DFT results

Within HSE06, the calcium cadmium chloride CaCdCl₄ [R-3m, No. 166] is found to have a calculated band gap of 5.25 eV.

Nb2CS2 [R-3m] was studied in r²SCAN+rVV10, where its calculated band gap equals 0.00 eV. When Nb2CS2 (MXene) is measured, the band gap is 0 eV (a metal, no gap).

Within r²SCAN, magnesite (MgCO₃) [R-3c, No. 167] is found to have a formation energy of -2.21 eV/atom. In the lab, it shows a formation enthalpy of -266 kcal/mol (298 K).

SrCuZn intermetallic [Pnma, No. 62] was studied in r²SCAN, where its calculated band gap equals 0.00 eV.

Fe₂RhPt intermetallic [I4/mmm, No. 139] was studied in r²SCAN, where its density equals 12.57 g/cm³, its energy above competing phases equals 13 meV/atom, its cohesive energy equals 5.39 eV/atom and its states at Fermi level equals 0.53 per eV per atom.

Within r²SCAN+rVV10, the calcium zinc antimonide CaZnSb₂ [P2₁/m, No. 11] is found to have a density of 5.71 g/cm³, a cohesive energy of 2.99 eV/atom and a states at Fermi level of 0.072 per eV per atom.

the potassium sodium gold hydride KNaAu₂H₆ [P4/nmm, No. 129] was studied in HSE06, where its calculated least direct gap equals 1.61 eV.

KSr₂IO₆ [R-3, No. 148] was studied in r²SCAN+rVV10, where its volume equals 15.1 Å³/atom.

Within r²SCAN, the zirconium titanium oxide Zr₃TiO₈ [Pc, No. 7] is found to have a bulk modulus of 197 GPa.

CaCdPCl [P-3m1, No. 164] was studied in r²SCAN+rVV10, where its density equals 3.73 g/cm³, its energy above competing phases equals 26 meV/atom and its cohesive energy equals 3.58 eV/atom.

BaY2O4 [Pnma] was studied in r²SCAN, of the electrons alone, at long wavelengths, where its refractive index equals 2.002 and its birefringence equals 0.029.

Within DD-r²SCANH with spin-orbit coupling, Li3Mg4TaO8 [Cm] is found to have an excess of the least direct gap over the band gap by DD-r2SCANH of 0.00 eV.

the lutetium copper silicide LuCuSi [P6₃/mmc, No. 194] was studied in r²SCAN, where its highest vibration at Γ, without the longitudinal shift equals 354 cm⁻¹ and its lowest optical vibration equals -30 cm⁻¹.

the rubidium copper telluride RbCuTe [Pmma, No. 51] was studied in r²SCAN, where its ratio of the best axis's power factor to that of a mix of grains, with holes equals 2.28.

Within r²SCAN, the platinum copper silicide PtCuSi [F-43m, No. 216] is found to have a volume of 15.6 Å³/atom.

RaPb2F6 [I4/mmm] was studied in r²SCAN+rVV10 (remark: without LO-TO splitting), where its highest zone-center phonon equals 333 cm-1.

Within HSE06, the sodium titanium tungsten oxide Na₂TiWO₆ [P-1, No. 2] is found to have a volume of 12.3 Å³/atom.

Within r²SCAN, the cesium yttrium oxide CsYO₂ [P6₃/mmc, No. 194] is found to have a formation energy of -2.89 eV/atom.

Ga₂AsSeI [Pmn2₁, No. 31] was studied in rev-vdW-DF2, where its formation energy equals -0.45 eV/atom.

Within LDA, CsSnF3 [R3m] is found to have a volume of 20.2 Å³/atom. As measured, CsSnF3 (P21/c) has a volume of 22.72 Å³/atom (296 K, diffraction).

cubic KOsO₃ was studied in r²SCAN, where its volume equals 11.8 Å³/atom.

the titanium iridium phosphide TiIrP [F-43m, No. 216] was studied in r²SCAN, where its electronic permittivity equals 15.73.

Within HSE06, CsRbNaPO4 [P21/m] is found to have a calculated band gap of 5.95 eV.

the lithium calcium hafnium sulfide Li₂CaHfS₄ [C2, No. 5] was studied in r²SCANh, where its calculated least direct gap equals 3.00 eV and its density equals 3.85 g/cm³.